Crystal  Symmetry  System  Method  Average volume per atom [Å³/atom]  measured
zinc-blende Si₀.₅Ge₀.₅  -  +1.2% isotropic strain within the (110) plane  Tersoff (force field)  22  -
cubic CrLa₂MnS₆  Fm3̄m, no. 225  -  PBEsol  19  -
monoclinic As₄Cd₂KRbY₂  Cm, no. 8  +1.5% isotropic strain within the (001) plane  PBEsol  27  -
cubic ordered BaSe₀.₇₅S₀.₂₅  Pm3̄m, no. 221  -  LDA  34  -
monoclinic GePd₂Pt₂Si₃  Pm, no. 6  -  PET-OMAD-S (machine-learned potential)  15  -
AgBiO2  P4mm  -  PET-OMAD-S (machine-learned potential)  15  -
monoclinic LaMg₄NaP₄  P2/m, no. 10  -  PET-OMat-S+D3(BJ) (machine-learned potential)  22  -
marcasite-type FeSe₂  -  -  SevenNet-0 (machine-learned potential)  17  volume 16.61 Å³/atom (diffraction)